Computed values

| Compound | Space group | Theory | Shear modulus [GPa] | Young's modulus [GPa] | expt. |
|---|---|---|---|---|---|
| Ca2Ni5O12 | P-1 | r2SCAN+U | 50 | 132 | - |
| AcBO3 | P21/m | DFT-r2SCAN | 43 | 113 | - |
| Cu3Mn2Ta2O12 | Pn-3 | r2SCAN+U | 124 | 316 | - |
| ZnV2O6 | Ccce | r2SCAN+rVV10 | 45 | 109 | - |
| CaY2O4 | Cmcm | DFT-PBEsol | 50 | 133 | - |
| OsIn2Ga | P42/mnm | r2SCAN+rVV10 | 66 | 168 | - |
| Sc3HfAs4 | Pm-3m | DFT-r2SCAN | 70 | 172 | - |
| CsSc9Ir8Pt4Al5Te2 | P3m1 | DFT-r2SCAN | 49 | 125 | - |
| RaSmCdPSe2 | Pnma | r2SCAN+rVV10 | 29 | 72 | - |
| La2ReO5 | I4/m | r2SCAN+rVV10 | 61 | 162 | - |
| ZrSb2 | Pnma | DFT-r2SCAN | 56 | 138 | - |
| Mn2GeO6 | Pbcn | DFT-r2SCAN | 150 | 375 | - |
| Hf5O9S | P21/c | DFT-r2SCAN | 85 | 224 | - |
| Nd2Ir2O7 | Imm2 | DFT-r2SCAN | 68 | 181 | - |
| Gd2YO3BrF2 | P-3m1 | r2SCAN+rVV10 | 32 | 82 | - |
| Ba6Mg20In3 | R-3m | DFT-r2SCAN | 21 | 51 | - |
| Li5V12O30 | P2/m | DFT-r2SCAN | 41 | 108 | - |
| ZnNiMn3O8 | R-3m | r2SCAN+U | 68 | 172 | - |
| Ba2La5As3S4 | I4/mmm | DFT-r2SCAN | 37 | 93 | - |
| ZrCl4 | P2/c | r2SCAN+rVV10 | 8 | 20 | - |
| Cu2O | Pbcm | r2SCAN+U+rVV10 | 9 | 26 | Cu2O (Pn-3m): shear modulus 10.3 GPa (single crystal, ultrasonic), Young's modulus 30.12 GPa |
| Ni5CuGe2 | I4/mmm | DFT-r2SCAN | 90 | 236 | - |
| BaTa16Re6As4 | P4/mmm | r2SCAN+rVV10 | 85 | 217 | - |
| GdSnI8O23F | P1 | DFT-r2SCAN | 15 | 39 | - |